DFT results

LuTaO4 [I4_1md, #109]; r2SCANh; calculated minimum vertical gap between the valence and conduction bands: 5.00 eV; ρ: 9.14 g/cm^3; ΔE vs. competing phases: 82 meV atom⁻¹ [experimental value: LuTaO4 (phase not stated): density 9.75 g/cm³]
SrHf2O4F2 [Pbcn]; HSE06; calculated minimum vertical gap between the valence and conduction bands: 5.93 eV; calculated electronic band gap Eg with SOC included: 5.85 eV
trirutile LiNiFeF6 [P4_2nm, #102]; r2SCAN+U; calculated minimum vertical gap between the valence and conduction bands: 3.56 eV
TlAuF4 [P31]; HSE06; calculated minimum vertical gap between the valence and conduction bands: 3.09 eV
AgAlSe2 [P3m1, #156]; HSE06; calculated minimum vertical gap between the valence and conduction bands: 2.01 eV; ρ: 5.66 g/cm^3; ΔE vs. competing phases: 95 meV atom⁻¹ [experimental value: AgAlSe2 (I-42d): band gap 2.55 eV; AgAlSe2 (chalcopyrite, I-42d): density 5.07 g/cm³ (X-ray)]
lacroixite (NaAl(PO4)F); HSE06; calculated minimum vertical gap between the valence and conduction bands: 7.78 eV
RbTiF5 [Imma, #74]; r2SCAN+U; calculated minimum vertical gap between the valence and conduction bands: 5.25 eV
Cs2MgSnPo4 [I-42m, #121]; HSE06; calculated minimum vertical gap between the valence and conduction bands: 1.75 eV
Li4GeO4 [Pc]; HSE06; calculated minimum vertical gap between the valence and conduction bands: 5.97 eV
MgBe2N2 [I4/mcm, #140]; HSE06; calculated minimum vertical gap between the valence and conduction bands: 3.96 eV
AgAuIn2Se4 [Pc, #7]; HSE06; calculated minimum vertical gap between the valence and conduction bands: 1.79 eV
Y3ThPSe5 [P2_1/m, #11]; HSE06; calculated minimum vertical gap between the valence and conduction bands: 0.61 eV
Rb2GeBr6 [P6_3mc, #186]; HSE06; calculated minimum vertical gap between the valence and conduction bands: 1.99 eV
Sr2RuH4 [I4/mmm, #139]; HSE06; calculated minimum vertical gap between the valence and conduction bands: 0.77 eV
TlHgF3 [Pm-3m, #221]; HSE06; calculated minimum vertical gap between the valence and conduction bands: 5.22 eV; ρ: 8.09 g/cm^3; ΔE vs. competing phases: 45 meV atom⁻¹
CuBS2 [I-42d, #122]; PBE; calculated minimum vertical gap between the valence and conduction bands: 1.74 eV [experimental value: optical gap 3.61 eV (at an unstated temperature, by diffuse reflectance, on a powder)]